Computed values

r2SCAN meta-GGA gives LaYO3 (lanthanum yttrium oxide) in P2_1/m a modulus of rigidity (G) of 38.6 GPa, a Young's modulus E of 101 GPa, a Poisson ratio (ν) of 0.30, a ρ of 4.90 g/cm3, a bulk modulus of elasticity of 83.2 GPa and an A_U of 1.5.
r2SCAN meta-GGA gives PdPrSb in P6_3/mmc a modulus of rigidity (G) of 35.5 GPa, a Young's modulus E of 93.9 GPa, a Poisson ratio (ν) of 0.32, a ρ of 8.22 g/cm3, a bulk modulus of elasticity of 83.9 GPa and an A_U of 0.24.
r2SCAN meta-GGA gives AlRhZr in P-62m a modulus of rigidity (G) of 52.3 GPa, a Young's modulus E of 142 GPa, a Poisson ratio (ν) of 0.35, a ρ of 7.14 g/cm3, a bulk modulus of elasticity of 159 GPa and an A_U of 1.3.
r2SCAN meta-GGA gives TiW7 in R-3m a modulus of rigidity (G) of 138 GPa, a Young's modulus E of 357 GPa, a Poisson ratio (ν) of 0.30, a ρ of 17.5 g/cm3, a bulk modulus of elasticity of 291 GPa and an A_U of 0.06.
r²SCAN+rVV10 gives As4Ge2Sr3 in P2_1/c a modulus of rigidity (G) of 33.4 GPa, a Young's modulus E of 81.7 GPa, a Poisson ratio (ν) of 0.22, a ρ of 4.81 g/cm3, a bulk modulus of elasticity of 48.7 GPa and an A_U of 0.67.
r2SCAN meta-GGA predicts that hexagonal molybdenum phosphide has a modulus of rigidity (G) of 146 GPa, a Young's modulus E of 362 GPa, a Poisson ratio (ν) of 0.24, a ρ of 7.31 g/cm3, a bulk modulus of elasticity of 227 GPa and an A_U of 0.21. In experiments on it, the density is 7.34 g/cm³ and the bulk modulus is 213 GPa (WC-type hexagonal, powder, 300 K, high-pressure synchrotron XRD).
r2SCAN meta-GGA gives Co2SbTe3 in Pm a modulus of rigidity (G) of 56.6 GPa, a Young's modulus E of 140 GPa, a Poisson ratio (ν) of 0.23, a ρ of 7.98 g/cm3, a bulk modulus of elasticity of 86.8 GPa and an A_U of 0.24.
r2SCAN meta-GGA predicts that AgCu2Mg2Sc2Zn in P-4m2 has a modulus of rigidity (G) of 38.9 GPa, a Young's modulus E of 101 GPa, a Poisson ratio (ν) of 0.30, a ρ of 5.33 g/cm3, a bulk modulus of elasticity of 82.0 GPa and an A_U of 1.1.
r2SCAN meta-GGA gives FeSi2Ti6 in P-62m a modulus of rigidity (G) of 86.5 GPa, a Young's modulus E of 217 GPa, a Poisson ratio (ν) of 0.25, a ρ of 4.86 g/cm3, a bulk modulus of elasticity of 145 GPa and an A_U of 0.21.
r2SCAN meta-GGA predicts that C2HfMo in R3m has a modulus of rigidity (G) of 200 GPa, a Young's modulus E of 490 GPa, a Poisson ratio (ν) of 0.22, a ρ of 10.9 g/cm3, a bulk modulus of elasticity of 293 GPa and an A_U of 0.10.
r2SCAN meta-GGA predicts that CuTh2(PO4)3 in C2/c has a modulus of rigidity (G) of 39.6 GPa, a Young's modulus E of 107 GPa, a Poisson ratio (ν) of 0.35, a ρ of 5.40 g/cm3, a bulk modulus of elasticity of 111 GPa and an A_U of 1.1.
r²SCAN+rVV10 predicts that AlNa3Te3 in P2_1/c has a modulus of rigidity (G) of 8.3 GPa, a Young's modulus E of 21.8 GPa, a Poisson ratio (ν) of 0.31, a ρ of 3.72 g/cm3, a bulk modulus of elasticity of 19.3 GPa and an A_U of 0.47.